Calculated properties

At the LDA level, Al5P2As2Sb (space group Imm2) shows a formation energy from the elements of -0.42 eV atom⁻¹.

According to HSE06, LiAgS (space group Cmme, no. 67) has a formation energy from the elements of -0.81 eV atom⁻¹.

At the r²SCAN level, La3Zn2Sn2 (space group Immm) shows a formation energy from the elements of -0.73 eV atom⁻¹.

According to HSE06, NiCuSb$_2$ (space group P$\bar{3}$m1, no. 164) has a formation energy from the elements of -0.20 eV atom⁻¹.

According to rVV10, SbGaTe$_3$ (space group P2$_1$/m, no. 11) has a formation energy from the elements of -0.12 eV atom⁻¹.

At the AM05 level, Hg$_2$SnPbAs$_4$ (space group I$\bar{4}$2m, no. 121) shows a formation energy from the elements of 0.06 eV atom⁻¹.

According to TM, Hg$_2$SnSiAs$_4$ (space group I$\bar{4}$2m, no. 121) has a formation energy from the elements of 0.08 eV atom⁻¹.

According to HSE06, La$_2$Pd$_2$GaAs (space group P$\bar{6}$m2, no. 187) (remark: doubtful: it includes the strain energy of another functional's geometry) has a formation energy from the elements of -1.19 eV atom⁻¹.

At the optB88-vdW level, AgCu$_5$ (space group R32, no. 155) (remark: doubtful: it includes the strain energy of another functional's geometry) shows a formation energy from the elements of 0.09 eV atom⁻¹.

According to r²SCAN, Hg$_5$S$_2$SeTe$_2$ (space group R3m, no. 160) has a formation energy from the elements of -0.19 eV atom⁻¹.

According to LDA, GaScO$_3$ (space group R3c, no. 161) (remark: doubtful: it includes the strain energy of another functional's geometry) has a formation energy from the elements of -3.06 eV atom⁻¹.

At the rMS-RPBEl level, BaSrCa2Li (space group P4/mmm) shows a formation energy from the elements of 0.11 eV atom⁻¹.

Experiment gives LiNbO3 (R3c) a formation enthalpy of -1342 kJ/mol (rhombohedral, powder, 298 K, oxide melt solution calorimetry with thermochemical cycle). At the SevenNet-l3i5 (machine-learned potential) level, ferroelectric lithium niobate shows a formation energy from the elements of -2.48 eV atom⁻¹.

At the optB88-vdW level, MoPt3 (space group P4/mmm) (remark: doubtful: it includes the strain energy of another functional's geometry) shows a formation energy from the elements of -0.24 eV atom⁻¹.

According to r²SCAN, BeCd$_3$STe$_3$ (space group R3m, no. 160) has a formation energy from the elements of -0.53 eV atom⁻¹.

According to MACE-MPA-0 (machine-learned potential), LaCuSe$_2$ (space group Pmma, no. 51) has a formation energy from the elements of -1.23 eV atom⁻¹.

According to optB86b-vdW, CuGaZn (space group P4/nmm, no. 129) has a formation energy from the elements of -0.01 eV atom⁻¹.

At the PBEsol level, Pt$_3$GeSi$_2$ (space group Cm, no. 8) (remark: doubtful: it relaxed to a cell whose proportions differ from the given one's by over 8%) shows a formation energy from the elements of -0.43 eV atom⁻¹.

At the PBEsol level, ordered Si$_{0.3}$Ge$_{0.7}$ (space group R3m, no. 160) shows a formation energy from the elements of 0.01 eV atom⁻¹.

According to SevenNet-l3i5 (machine-learned potential), Ba$_2$ScHfO$_6$ (space group Fm$\bar{3}$m, no. 225) has a formation energy from the elements of -3.10 eV atom⁻¹.

According to LDA, Bi$_3$O$_4$I (space group P4/mmm, no. 123) has a formation energy from the elements of -1.43 eV atom⁻¹.

At the PBEsol level, NbWS$_3$Se (space group P3m1, no. 156) (remark: doubtful: it includes the strain energy of another functional's geometry) shows a formation energy from the elements of -0.94 eV atom⁻¹.

According to r²SCAN+rVV10+SOC, Pb4CdS5 (space group I4) has a formation energy from the elements of -0.64 eV atom⁻¹.

According to MACE-MPA-0 (machine-learned potential), LiBa$_2$TiO$_6$ (space group Fm$\bar{3}$m, no. 225) has a formation energy from the elements of -2.35 eV atom⁻¹.